## B2 iron monoaluminide
MACE-MPA-0 (machine-learned potential) results
volume: 12 Å³ per atom
observed: volume 12.32 Å³/atom (diffraction)

## monoclinic silver monoxide (AgO) (space group P21/c, No. 14), (001) biaxial strain, ε = +1.6%
PBE results
longest distance from Ag to its first shell of neighbours: 2.130 Å
strain normal to the (001) plane: -1.436 %

## monoclinic Bi4Sb2Te9 (space group C2/m, No. 12), ε_[010] = -1.5%, uniaxial
PBE+D3(BJ) results
lattice constant a: 20.38 Å
lattice constant b: 4.282 Å
lattice constant c: 14.35 Å
density: 7.526 g/cm³
mean distance to the nearest neighbour: 3.060 Å
shortest distance from Te to its first shell of neighbours: 2.999 Å

## ThTi2O6 (space group C2/c), -0.5% uniaxial strain along [010]
PBEsol results
computed band gap: 3.2 eV

## wurtzite GaN (space group P63mc)
GW (G0W0 from LDA) results
computed band gap: 3.2 eV
observed: band gap 3.4 eV (hexagonal)

## trigonal Ge2VSbTe5 (space group P3m1, No. 156)
LDA results
density of states within about 0.2 eV of the Fermi level: 0.452 states/eV per atom
spin polarisation near the Fermi level: 91.45 %
largest spin moment on one atom: 1.967 μB

## monoclinic VTiGe2Si2 (space group C2, No. 5)
RPBE results
density of states within about 0.2 eV of the Fermi level: 0.362 states/eV per atom

## In2O (space group Pn-3m)
PBEsol results
volume: 21 Å³ per atom

## HfZr2O6 (space group C2), -1.2% uniaxial strain along [100]
PET-OMat-S (machine-learned potential) results
energy relative to the unstrained cell: 0.347 meV/atom
uniaxial stress, positive in tension: -0.351 GPa

## SrZrGa2Pb2 (space group Amm2)
PET-OMat-S (machine-learned potential) results
lowest optical phonon at the zone centre (negative if imaginary): 37.49 cm⁻¹

## hexagonal molybdenum phosphide (MoP) (space group P63/mmc, No. 194)
LDA results
density of states within about 0.2 eV of the Fermi level: 0.429 states/eV per atom

## RuNi2Cd (space group Fm-3m)
SCAN results
density of states within about 0.2 eV of the Fermi level: 0.974 states/eV per atom
mean Fermi velocity: 2.721 10⁵ m/s
spin polarisation near the Fermi level: -58.66 %
largest spin moment on one atom: 1.698 μB

## zinc-blende CdS (space group F-43m), -1.5% biaxial strain in the (001) plane
PET-OMat-S (machine-learned potential) results
volume: 26 Å³ per atom
observed: unstrained CdS (F-43m): volume 24.81 Å³/atom (diffraction)

## trigonal ordered ReS0.75Te1.25 (space group P3m1, No. 156)
rVV10 results
remark: without LO-TO splitting
highest zone-center phonon frequency: 349 cm⁻¹

## B3 titanium monocarbide
PBEsol results
remark: without LO-TO splitting
highest zone-center phonon frequency: 562 cm⁻¹

## wurtzite MgSe (space group P63mc), +1.5% biaxial strain in the (11-20) plane
PBEsol results
lattice constant a: 4.251 Å
lattice constant c: 6.883 Å
density: 3.234 g/cm³
mean distance to the nearest neighbour: 2.577 Å
shortest distance from Se to its first shell of neighbours: 2.577 Å
longest distance from Se to its first shell of neighbours: 2.592 Å
observed: unstrained MgSe (hexagonal, P63mc): a = 4.145, c = 6.723 Å; unstrained MgSe (phase not stated): density 4.21 g/cm³

## Co3NiCu3Zn (space group P-6m2), at 4 GPa
PBEsol results
volume: 11 Å³ per atom

## ZrWGe4 (space group P2)
PET-MAD-S 1.6 (machine-learned potential) results
volume: 16 Å³ per atom

## LiCu4PAs2 (space group P4/mmm)
PET-OMAD-S (machine-learned potential) results
elastic constant C44: 5.60 GPa

## Cd2SnGeO6 (space group R3), -0.5% biaxial strain in the (0001) plane
HSE06@PBE results
computed smallest direct gap: 2.128 eV

## Ti2MoN3 (space group P-3m1)
SevenNet-0 (machine-learned potential) results
formation energy: -1.3 eV per atom

## WC-type niobium mononitride, (10-10) biaxial strain, ε = -1.6%
PET-OMat-S (machine-learned potential) results
remark: without LO-TO splitting
highest zone-center phonon frequency: 566 cm⁻¹

## rhombohedral In4C2Ge (space group R3m, No. 160)
LDA results
density of states within about 0.2 eV of the Fermi level: 0.318 states/eV per atom

## monoclinic ordered Sc0.75Al0.25N (space group Pm, No. 6), -3% equibiaxial strain in (010), other strain components zero
SCAN results
computed smallest direct gap: 1.873 eV